Simulation summary

We ran DFT (PBEsol) on CdBe2S2Se (Imm2, no. 44) (uniaxial [100] strain of +0.8%) and found that its calculated smallest direct gap is 1.732 eV.
When Ca2Zn3SSe4 (R3m, no. 160) is calculated with M06-SX, the calculated smallest direct gap is 2.530 eV.
We ran r2SCAN meta-GGA on zinc-blende ZnS and found that its calculated band gap is 2.70 eV. Experiment gives it a band gap of 3.6 eV (sphalerite).
When Nb4ZnGaC2 (P-6m2, no. 187) is calculated with SevenNet-0 (machine-learned potential), the volume is 14.8 Å³ per atom.
We ran evGW@r2SCAN on CdZn3Se4 (Pm, no. 6) and found that its calculated band gap is 2.51 eV. In experiments on CdZn3Se4 (alloy, F-43m), the band gap is 2.46 eV (film, 15 K, photoluminescence).
When FrK2F3 (P-3m1, no. 164) (uniaxial [0001] strain of -1.2%) is calculated with DFT (PBEsol), the energy relative to the unstrained cell is 0.291 meV/atom and the uniaxial stress, positive in tension is -0.353 GPa.
We ran r2SCAN meta-GGA on Ta2Ru (I4/mmm, no. 139) and found that its formation energy is -0.33 eV per atom.
When Zr2PdPtCu2In2 (P-4m2) is calculated with DFT (PBEsol), the formation energy is -0.56 eV per atom.